Computed values

[MS2] Ti3AsN in P63/mmc: density of states N(E) averaged over approximately E_F ± 0.2 eV = 1.048 states/eV per atom
[r2SCAN+SOC] InGa2AlN2As2 in Pm, on the lattice of InGa2AlN2P2: density of states N(E) averaged over approximately E_F ± 0.2 eV = 0.098 states/eV per atom
[vdW-DF-cx] Hf4PdCu in P4/mmm: density of states N(E) averaged over approximately E_F ± 0.2 eV = 0.572 states/eV per atom
[WC] NbRuIr in P63/mmc: density of states N(E) averaged over approximately E_F ± 0.2 eV = 0.612 states/eV per atom
[HSEsol] RbPtH2 in Cmcm (remark: doubtful: the k-mesh, or the interpolation on it, may be too coarse): density of states N(E) averaged over approximately E_F ± 0.2 eV = 0.141 states/eV per atom
[r²SCAN] La2Rh3Au in R-3m: density of states N(E) averaged over approximately E_F ± 0.2 eV = 0.624 states/eV per atom, intraband plasma frequency ω_p (isotropic average) = 3.664 eV, basal-plane Drude plasma energy ħω_p = 3.663 eV, c-axis unscreened plasma energy = 3.667 eV, direction-averaged ρλ = 14.90 10⁻¹⁶ Ω m², ab-plane ρ × λ = 14.70 10⁻¹⁶ Ω m²
[GGA-PBEsol] Ta2AlB in P63/mmc: density of states N(E) averaged over approximately E_F ± 0.2 eV = 0.243 states/eV per atom, modulus of rigidity (Hill average) = 124.8 GPa, Young's modulus E in the Hill approximation = 304.4 GPa, stiffness matrix element C11 = 337.9 GPa, stiffness matrix element C12 = 96.81 GPa, stiffness matrix element C13 = 116.9 GPa
[revTPSS] CaNi3Zn2 in P6/mmm: density of states N(E) averaged over approximately E_F ± 0.2 eV = 0.564 states/eV per atom
[LDA] Rh2ZnMg in P4/mmm: density of states N(E) averaged over approximately E_F ± 0.2 eV = 0.743 states/eV per atom, Fermi-surface average of v_F = 4.493 10⁵ m/s
[r²SCAN] Ga2Al2AsSb3 in P3m1, +2% biaxial strain in the (11-20) plane, other dimensions held: density of states N(E) averaged over approximately E_F ± 0.2 eV = 0.025 states/eV per atom, ΔE vs. the undeformed cell = 9.364 meV per atom, average in-plane stress (σ_xx + σ_yy)/2 (tensile > 0) = 2.593 GPa
[rMS-RPBEl] Cu6MgAl in P-6m2 (remark: doubtful): density of states N(E) averaged over approximately E_F ± 0.2 eV = 0.331 states/eV per atom
[LDA] Ge3SSeTe4 in P3m1, using the Hf3SSeTe4 cell parameters: density of states N(E) averaged over approximately E_F ± 0.2 eV = 0.763 states/eV per atom
[HSE06] Ca2AuSn in P4/mmm: density of states N(E) averaged over approximately E_F ± 0.2 eV = 0.379 states/eV per atom
[PBEsol+SOC] Ti2InN in R3m: density of states N(E) averaged over approximately E_F ± 0.2 eV = 0.587 states/eV per atom, Fermi-surface average of v_F = 2.564 10⁵ m/s
[HISS] BaCdIn3 in I-4m2: density of states N(E) averaged over approximately E_F ± 0.2 eV = 0.250 states/eV per atom
[HSE06] TiSeTe in P3m1: density of states N(E) averaged over approximately E_F ± 0.2 eV = 0.258 states/eV per atom, Fermi-surface average of v_F = 3.705 10⁵ m/s
[AM05] Sc2MoGa5 in I4mm: density of states N(E) averaged over approximately E_F ± 0.2 eV = 0.431 states/eV per atom
[GGA-PBEsol] SrCuGe in I41md: density of states N(E) averaged over approximately E_F ± 0.2 eV = 0.471 states/eV per atom
[SCAN+rVV10] HfTa2W3 in P-3m1: density of states N(E) averaged over approximately E_F ± 0.2 eV = 0.952 states/eV per atom
[AM05] BaCuIn5 in P4/mmm: density of states N(E) averaged over approximately E_F ± 0.2 eV = 0.495 states/eV per atom
[HSE06] Zr2Ga in I4/mcm: density of states N(E) averaged over approximately E_F ± 0.2 eV = 0.764 states/eV per atom
[r²SCAN] GeSi2C2Sn in P3m1, +3.6% shear strain between [1-100] and [11-20]: density of states N(E) averaged over approximately E_F ± 0.2 eV = 0.122 states/eV per atom, direction-averaged ρλ = 43.46 10⁻¹⁶ Ω m², ΔE vs. the undeformed cell = 5.034 meV per atom, τ = 2.684 GPa
[GGA-PBEsol] Hf3C2N in I4/mmm: density of states N(E) averaged over approximately E_F ± 0.2 eV = 0.196 states/eV per atom, modulus of rigidity (Hill average) = 205.6 GPa, Young's modulus E in the Hill approximation = 491.4 GPa, stiffness matrix element C11 = 530.4 GPa, stiffness matrix element C12 = 163.4 GPa, stiffness matrix element C13 = 110.8 GPa
[HSE06] ordered PbGe0.5Sn0.5 in R-3m: density of states N(E) averaged over approximately E_F ± 0.2 eV = 0.136 states/eV per atom
[r2SCAN+SOC] Ba2AuAl2 in R-3m (remark: doubtful): density of states N(E) averaged over approximately E_F ± 0.2 eV = 0.896 states/eV per atom
[HISS] tetragonal Fe2B in I4/mcm: density of states N(E) averaged over approximately E_F ± 0.2 eV = 0.228 states/eV per atom, spin polarization near the Fermi level = 3.58 %, largest single-site spin moment (m_max) = 2.907 Bohr magnetons [experimental value: ordered moment 1.9 μB (tetragonal CuAl2-type, for Fe)]
[LDA] ordered In2S0.5Se0.5 in C2/m: density of states N(E) averaged over approximately E_F ± 0.2 eV = 0.268 states/eV per atom
[HSE06] dimanganese nitride in P63/mmc, (0001) plane strained biaxially by +3.6%, remaining dimensions unchanged: density of states N(E) averaged over approximately E_F ± 0.2 eV = 0.471 states/eV per atom, ΔE vs. the undeformed cell = 49.13 meV per atom, average in-plane stress (σ_xx + σ_yy)/2 (tensile > 0) = 22.73 GPa
[r²SCAN] Ca2IrRhN2 in Pmmm: density of states N(E) averaged over approximately E_F ± 0.2 eV = 0.383 states/eV per atom
[vdW-DF-cx] Nb4VN5 in Amm2: density of states N(E) averaged over approximately E_F ± 0.2 eV = 0.144 states/eV per atom
[r²SCAN] CeOsSi3 in I4mm: density of states N(E) averaged over approximately E_F ± 0.2 eV = 0.674 states/eV per atom
[LDA] V2In in I4/mmm, -3% biaxial strain in the (001) plane: density of states N(E) averaged over approximately E_F ± 0.2 eV = 0.655 states/eV per atom, Fermi-surface average of v_F = 3.728 10⁵ m/s, ΔE vs. the undeformed cell = 27.18 meV per atom, average in-plane stress (σ_xx + σ_yy)/2 (tensile > 0) = -9.774 GPa